First-principles data

Calculations on calcite-type AlBO₃ with r²SCAN+rVV10 yield a mean atomic volume of 7.8 Å³ per atom. Measurements on it find a volume of 7.91 Å³/atom (diffraction). Calculations on ZrPo₃Cl₆ [P2] with HSE06+D3 yield a mean atomic volume of 30.0 Å³ per atom. With r²SCAN+rVV10, we obtain for TaSbBrF₇ [P1] a mean atomic volume of 17.5 Å³ per atom. Calculations on Pd2Cu2Zn3Sn [R-3m] with r²SCAN+rVV10 yield a mean atomic volume of 14.2 Å³ per atom. Calculations on CuHg [Pm-3m] with DFT-r2SCAN yield a mean atomic volume of 16.2 Å³ per atom. Calculations on Y₂Ru₃Ga [R3̄m] with DFT-r2SCAN yield a mean atomic volume of 17.9 Å³ per atom. With DFT-r2SCAN, we obtain for LiMgRhAl [F4̄3m] a mean atomic volume of 14.5 Å³ per atom. Calculations on Na₂AlBS₄ [P2/c] with r²SCAN+rVV10 yield a mean atomic volume of 19.0 Å³ per atom. With DFT-r2SCAN, we obtain for Pb2MgMoO6 [R3] a mean atomic volume of 12.8 Å³ per atom. Calculations on Hf2NF2 [P-3m1] with r²SCAN+rVV10 yield a mean atomic volume of 12.4 Å³ per atom. With DFT-r2SCAN, we obtain for V2GaAl5 [P-4m2] a mean atomic volume of 14.4 Å³ per atom. With r²SCAN+U, we obtain for Bi₂NiFeO₆ [R3] a mean atomic volume of 12.4 Å³ per atom. With DFT-r2SCAN, we obtain for brannerite-type ZnV₂O₆ a mean atomic volume of 11.1 Å³ per atom. In the lab, ZnV2O6 (C2) shows a volume of 11.07 Å³/atom (diffraction). With DFT-r2SCAN, we obtain for NaDyTi₂O₆ [Pmn2₁] a mean atomic volume of 10.9 Å³ per atom. Calculations on Si₄B₂As₄O₁₇ [Cm] with r²SCAN+rVV10 yield a mean atomic volume of 12.6 Å³ per atom. Calculations on CaY2Se4 [Cmmm] with r²SCAN+rVV10 yield a mean atomic volume of 27.1 Å³ per atom. Calculations on NaBO₂ [P2₁/c] with DFT-r2SCAN yield a mean atomic volume of 12.8 Å³ per atom. As measured, NaBO2 (R-3c) has a volume of 11.08 Å³/atom (diffraction). With r²SCAN+rVV10, we obtain for CsAlCl4 [I41/a] a mean atomic volume of 32.5 Å³ per atom. Measurements on CsAlCl4 (Pnma) find a volume of 32.35 Å³/atom (diffraction). With DFT-PBE, we obtain for MgPt₃H [Pm3̄m] a mean atomic volume of 13.1 Å³ per atom. With r²SCAN+rVV10, we obtain for Cs2S [Pnma] a mean atomic volume of 39.0 Å³ per atom. In experiments on it, the volume is 39.93 Å³/atom (diffraction). With DFT-r2SCAN, we obtain for Ni₅GaSb [P4/mmm] a mean atomic volume of 12.9 Å³ per atom. Calculations on La₃Sb [Pm3̄n] with r²SCAN+rVV10 yield a mean atomic volume of 32.3 Å³ per atom. With DFT-r2SCAN, we obtain for Ca₁₃Mg₈Te₇O₄₂ [Cm] a mean atomic volume of 11.6 Å³ per atom. With DFT-r2SCAN, we obtain for SrPtP [P6₃/mmc] a mean atomic volume of 22.0 Å³ per atom.